HfV$_6$Ge$_6$ (space group P6/mmm) was studied in PET-MAD-S 1.6 (machine-learned potential), where its ΔE$_f$ equals -0.4 eV/atom.

Ni$_6$SiGe (space group Fm$\bar{3}$m) was studied in MACE-MPA-0 (machine-learned potential), where its ΔE$_f$ equals -0.4 eV/atom.

Ti$_2$MnRh$_2$AuAlGa (space group I2$_1$2$_1$2$_1$) was studied in PET-OMat-S (machine-learned potential), where its ΔE$_f$ equals -0.6 eV/atom.

SnTe2 (space group R-3m) was studied in r2SCAN+D3(BJ), where its ΔE$_f$ equals -0.1 eV/atom.

Within rev-vdW-DF2, In$_2$Ga$_2$S$_3$Se$_3$ (space group R3) is found to have a ΔE$_f$ of -0.5 eV/atom.

Hf3Ti2S5Se5 (space group Cm) was studied in r2SCAN+D3(BJ), where its ΔE$_f$ equals -1.6 eV/atom.

Within HSE06, Cu$_3$SbTe$_4$ (space group Pmn2$_1$) (remark: doubtful: it includes the strain energy of another functional's geometry) is found to have a ΔE$_f$ of -0.1 eV/atom.

Within PBEsol, K$_2$PuCl$_6$ (space group C2/m) is found to have a ΔE$_f$ of -1.9 eV/atom.

Within r2SCAN-L, Si$_2$CGe (space group C2/m) (remark: doubtful: it includes the strain energy of another functional's geometry) is found to have a ΔE$_f$ of 0.4 eV/atom.

BaSr$_2$Te$_3$ (space group C2/c) was studied in r2SCAN, where its ΔE$_f$ equals -2.1 eV/atom.

Y$_2$Rh$_2$Zn (space group Immm) was studied in OFR2 (remark: doubtful: it includes the strain energy of another functional's geometry), where its ΔE$_f$ equals -0.8 eV/atom.

PrY$_3$Cu$_8$P$_8$ (space group I4mm) was studied in PET-OMat-S (machine-learned potential), where its ΔE$_f$ equals -0.6 eV/atom.

Within MACE-MPA-0 (machine-learned potential), Rb2LiAlH6 (space group Fm-3m) is found to have a ΔE$_f$ of -0.3 eV/atom.

Within PET-OMAD-S (machine-learned potential), Nb$_5$Ir$_4$Pd (space group P4/mmm) is found to have a ΔE$_f$ of -0.5 eV/atom.

ScPt2Zn (space group I-4m2) was studied in r2SCAN, where its ΔE$_f$ equals -1.0 eV/atom.

Zr$_3$Ti$_3$GaBiSb (space group P$\bar{6}$) was studied in PBEsol, where its ΔE$_f$ equals -0.6 eV/atom.

Within r2SCAN+D3(BJ), Bi7SbS12 (space group Pm) is found to have a ΔE$_f$ of -0.5 eV/atom.

Nb$_3$WMo$_8$ (space group Immm) was studied in r2SCAN+SOC (remark: doubtful: it includes the strain energy of another functional's geometry), where its ΔE$_f$ equals -0.1 eV/atom.

KAuC2 (space group P4/mmm) was studied in PBEsol, where its ΔE$_f$ equals 0.2 eV/atom.

Within PET-OMat-S+D3(BJ) (machine-learned potential), Y$_2$Sc$_8$AlGaN$_{12}$ (space group Cm) is found to have a ΔE$_f$ of -1.8 eV/atom.

Tl$_2$VClF$_5$ (space group I4mm) was studied in r2SCAN, where its ΔE$_f$ equals -2.4 eV/atom.

Cd$_2$Zn$_3$Hg$_3$S$_2$Te$_6$ (space group C2) was studied in SevenNet-0 (machine-learned potential), where its ΔE$_f$ equals -0.4 eV/atom.

Rb$_2$MoCl$_4$Br$_2$ (space group I4/mmm) was studied in optPBE-vdW (remark: doubtful: it includes the strain energy of another functional's geometry), where its ΔE$_f$ equals -1.6 eV/atom.

Within r2SCAN, NbRh$_4$Al$_5$ (space group P4/mmm) is found to have a ΔE$_f$ of -1.0 eV/atom.

CdHg4Se2Te3 (space group I-4m2) was studied in HSE06 (remark: doubtful: it includes the strain energy of another functional's geometry), where its ΔE$_f$ equals -0.3 eV/atom.

Within r2SCAN+SOC, BaLaAl$_2$Ge$_2$ (space group P$\bar{3}$m1) (remark: doubtful: it includes the strain energy of another functional's geometry) is found to have a ΔE$_f$ of -0.7 eV/atom.

AgGaSeSO$_8$ (space group Cm) was studied in SevenNet-l3i5 (machine-learned potential), where its ΔE$_f$ equals -1.0 eV/atom.

Within LDA, HfZrTaTe2Se4 (space group Cm) (remark: doubtful: it includes the strain energy of another functional's geometry) is found to have a ΔE$_f$ of -1.0 eV/atom.

Within PBEsol, CsTl$_2$NbTe$_2$Se$_2$ (space group Fmm2) is found to have a ΔE$_f$ of -0.6 eV/atom.

Within LDA, Ag$_3$Ga$_2$ (space group R$\bar{3}$) (remark: doubtful: it includes the strain energy of another functional's geometry) is found to have a ΔE$_f$ of 0.0 eV/atom.

Ba$_2$PdSe (space group R$\bar{3}$m) was studied in mBEEF (remark: doubtful: it includes the strain energy of another functional's geometry), where its ΔE$_f$ equals -1.4 eV/atom.

MgCu$_2$ (space group P6$_3$/mmc) was studied in PET-OMat-S (machine-learned potential), where its ΔE$_f$ equals -0.1 eV/atom. Experiment gives MgCu2 (Fd-3m) a formation enthalpy of -38.09 kJ/mol (calorimetry).